GGA-PBEsol gives a (110)-oriented surface of tantalum telluride TaTe₄ in P4/mcc, no. 124 (d_slab = 13.8 Å) an average distance from each atom to its closest neighbor of 2.828 Å, an extent of the slab's atomic coordinates along the surface normal of 13.18 Å and a closest atom–atom distance of 2.758 Å.
GGA-PBE gives a C-on-N substitution (C_N) (next to 2 B) in a sheet of AlBN₂ (sublattice concentration 1/16) a lattice parameter along the a axis of 2.789 Å, a length of lattice vector b of 5.020 Å, a geometric thickness (center to center of the outermost atoms) of 0.000 Å, an average distance from the impurity site to the 2 nearest atoms of 1.643 Å and a per-atom area change ΔA/A_0 of 1.007 %.
PBE+D3(BJ) predicts that a sheet of In3Se2S in Cm (1 layer) has a VBM depth below vacuum of 6.10 eV.
HSE03 predicts that a neutral Hf-on-Zr antisite (Hf_Zr) in hafnium titanium zirconium oxide HfTiZr₂O₈ in P4̄2m, no. 111 (24-atom host supercell) has a calculated max. energy gap near E_F of 4.704 eV and a calculated E_gap (HOMO-LUMO) of 4.704 eV.
GGA-PBEsol gives a Fe-on-Al substitution (Fe_Al) in B2 IrAl (sublattice concentration 1/16) an energy of substitution of 1.98 eV.
GGA-PBE gives the scandium indium nitride ScInN₂ in P4/mmm, no. 123 a lattice parameter along the a axis of 3.249 Å, a cell length c of 4.654 Å, a theoretical density of 6.349 g/cm³, an average distance from each atom to its closest neighbor of 2.297 Å and an average distance d_avg from In to the 6 nearest atoms of 2.307 Å.
GGA-PBE predicts that the (110) intermetallic RuRhGa₂ surface in Fm3̄m, no. 225 (d_slab = 8.5 Å) has a density of states within about 0.2 eV of the Fermi energy of 0.577 states/eV per atom.
GGA-PBE predicts that the (010) surface of Al6As4SbP in Cm (6.1 Å film) has a VBM depth below vacuum of 5.11 eV.
GGA-PBE predicts that the (101̄0) Ga₃PAs₂ surface in P6₃mc, no. 186 (d_slab = 10.2 Å) has an electron affinity (EA) of 3.89 eV.
GGA-PBEsol predicts that the titanium aluminum oxide Ti₃AlO₆ in R3, no. 146 has a heat of formation of -2.97 eV atom⁻¹.
GGA-PBEsol gives Ca₃Ag₃AsP₂ in P6̄2m, no. 189 a Voigt–Reuss–Hill shear modulus of 46.03 GPa, a polycrystalline Young's modulus (Hill) of 114.8 GPa, a second-order elastic constant C11 of 131.5 GPa, a second-order elastic constant C12 of 40.66 GPa, a second-order elastic constant C13 of 50.57 GPa and a second-order elastic constant C33 of 134.8 GPa.
vdW-DF-cx predicts that Mn₂P₂As₃BrCl₂ in Cm, no. 8 has a magnetization M of 0.87 μB/atom.
r2SCAN+D3(BJ)-ATM gives a P-on-S substitution (P_S) (site 2 of 2) in Cd₅S₂SeTe₂ in Cm, no. 8 (sublattice concentration 1/6) (remark: doubtful: it includes the strain energy of another functional's geometry) an energy of substitution of 2.05 eV.
rev-vdW-DF2 gives an isolated sheet of beta-MgCl₂ in P3̄m1, no. 164 (2-layer slab) an average distance from each atom to its closest neighbor of 2.507 Å, a geometric thickness (center to center of the outermost atoms) of 8.597 Å and an average layer-to-layer distance of 5.844 Å.
PET-MAD-S 1.6 (machine-learned potential) predicts that the aluminum indium gallium arsenide AlIn₂Ga₅As₈ in I4̄m2, no. 119 has an incompressibility of 61 GPa.
GGA-PBEsol gives a neutral In-on-P antisite (In_P) (site 6 of 8) in indium aluminum phosphide In₃Al₅P₈ in Cm, no. 8 (vs. pure elements, 32 atoms/cell) (remark: doubtful) an energy of formation of 3.32 eV.
GGA-PBEsol predicts that a neutral Ge monovacancy (V_Ge) (site 5 of 5) in Pb₂Ge₅Si₅ in P3m1, no. 156 (36-atom host supercell) has a density of states within about 0.4 eV of the Fermi energy of 0.206 states/eV per atom.
HSE06@PBE gives a (111)-oriented surface of lithium oxide Li₂O in Fm3̄m, no. 225 (d_slab = 8.0 Å) an electron affinity (EA) of 0.92 eV.
GGA-PBE gives a Li-on-Co substitution (Li_Co) in cobalt nickel germanide CoNiGe₂ in Pmc2₁, no. 26 (25% Li doping) a density of states within about 0.4 eV of the Fermi energy of 0.356 states/eV per atom.
DFT-LDA gives a (112̄0)-oriented surface of cadmium zinc sulfide CdZn₄S₅ in R3m, no. 160 (d_slab = 7.7 Å) a calculated bandgap energy of 2.55 eV. In the lab, CdZn4S5 (alloy, F-43m) shows a band gap of 3.25 eV (film, 190 nm, optical absorption).
HSE06+D3(BJ) predicts that WSTe in R3m, no. 160 has a calculated bandgap energy of 0.91 eV.
GGA-PBE predicts that the (0001) beta-Si₃N₄ surface (d_slab = 4.4 Å) has a calculated minimum direct band gap of 1.408 eV. In the lab, bulk Si3N4 (cubic spinel, Fd-3m) shows a band gap of 4.8 eV (powder, soft X-ray absorption and emission spectroscopy).
DFT-LDA predicts that the (110) intermetallic Hf₂Ta₃ surface in C2/m, no. 12 (d_slab = 8.8 Å) has a density of states within about 0.2 eV of the Fermi energy of 1.323 states/eV per atom.
GGA-PBE gives the zirconium titanium nitride ZrTi₂N₃ in I4/mmm, no. 139 a density of states within about 0.2 eV of the Fermi energy of 0.371 states/eV per atom.
MACE-MPA-0 (machine-learned potential) predicts that Si3Ge3N8 in R-3m has a longitudinal wave velocity of the polycrystalline aggregate of 9.884 km s⁻¹, a S-wave velocity of the polycrystalline material of 6.210 km s⁻¹ and an elastic Debye temperature θ_D of 971.0 K.
optB88-vdW gives As substituting for N (site 2 of 7) in In5GaAlN7 in Cm (1 in 21) (remark: doubtful: it includes the strain energy of another functional's geometry) an energy of substitution of 1.86 eV.
GGA-PBEsol gives an isolated sheet of WMoTe₃Se an average distance from each atom to its closest neighbor of 2.613 Å, a geometric thickness (center to center of the outermost atoms) of 3.685 Å, a lattice parameter along the a axis of 3.435 Å, a length of lattice vector b of 5.934 Å, an average distance d_avg from Se to the 3 nearest atoms of 2.529 Å and an average distance d_avg from Te to the 3 nearest atoms of 2.703 Å.
rev-vdW-DF2 predicts that the (001) surface of HfTa2C3 in Cmcm (9.0 Å film) has a vacuum work function of 3.70 eV.
GGA-PBEsol predicts that the (100) GeSc₂SeTe₃ surface in Imm2, no. 44 (d_slab = 8.6 Å) has an average distance from each atom to its closest neighbor of 2.683 Å, an extent of the slab's atomic coordinates along the surface normal of 6.468 Å and a closest atom–atom distance of 2.505 Å.
PBE+D3(BJ) predicts that an isolated sheet of copper tin oxide CuSn₃O₄ in Pmm2, no. 25 (3-layer slab) has an average distance from each atom to its closest neighbor of 2.073 Å, a geometric thickness (center to center of the outermost atoms) of 11.84 Å and an average layer-to-layer distance of 4.712 Å.
GGA-PBEsol gives the (100) intermetallic TaZrCu surface in I4mm, no. 107 (d_slab = 7.2 Å) a vacuum work function of 3.91 eV.
optB86b-vdW gives Au substituting for Ag (site 2 of 5) in Ag5CuSn2 in Pm (under +0.8% of biaxial strain in the (001) plane (on the ordered crystal's own axes), 20% Au) a density of states within about 0.4 eV of the Fermi energy of 0.279 states/eV per atom.